{"compound": "Cu4Al3Te7", "space_group": "C2", "system": "(112) surface", "method": "RPBE", "hydrogen adsorption energy calculated with the RPBE functional [eV]": -0.06, "DFT-RPBE CO adsorption energy [eV]": -0.38, "RPBE ΔΔE_ads (H − CO) [eV]": 0.33}
{"compound": "(100)-oriented PdSnF8 surface", "space_group": "P-1, triclinic", "method": "r²SCAN+rVV10", "IE (semilocal DFT) [eV]": 10.13, "electron affinity at the semilocal level [eV]": 8.35}
{"compound": "CuSiB6", "space_group": "Cmce", "method": "r2SCAN", "volume [Å3/atom]": 9}
{"compound": "CuIn3Se5", "space_group": "P2_1, monoclinic", "method": "r²SCAN+rVV10", "net magnetization [Bohr magnetons per atom]": 0.0}
{"compound": "(11-22)-oriented Nb5GaGe3 surface", "space_group": "P6_3/mcm, hexagonal", "method": "r2SCAN", "specific surface energy [J/m²]": 1.8}
{"compound": "Sb8Te", "space_group": "P-3m1", "method": "r²SCAN+rVV10", "E_f [eV per atom]": 0.0}
{"compound": "(11-20)-oriented KXe34Cl surface", "space_group": "P-6m2, hexagonal", "method": "r²SCAN+rVV10", "specific surface energy [J/m²]": 0.1}
{"compound": "NaSnP", "space_group": "P6_3mc, hexagonal", "method": "r2SCAN", "calculated bandgap [eV]": 0.9, "measured": "optical gap = 0.95 eV (from a Tauc plot for an indirect gap, at an unstated temperature, by diffuse reflectance)"}
{"compound": "LiHgSi3B3O12", "space_group": "P-1, triclinic", "method": "r2SCAN", "net magnetization [Bohr magnetons per atom]": 0.0}
{"compound": "YIn3Se6", "space_group": "R3, rhombohedral", "method": "r²SCAN+rVV10", "net magnetization [Bohr magnetons per atom]": 0.0}
{"compound": "VSbI2", "space_group": "P-3m1, trigonal", "method": "r²SCAN+rVV10", "largest local moment [μ_B]": 2.66, "magnetization [T]": 0.00, "min(E_non-FM) − EFM [meV per magnetic atom]": -7}
{"compound": "Fe6Ga2Al", "space_group": "C2/m, monoclinic", "method": "r2SCAN", "volume [Å3/atom]": 13}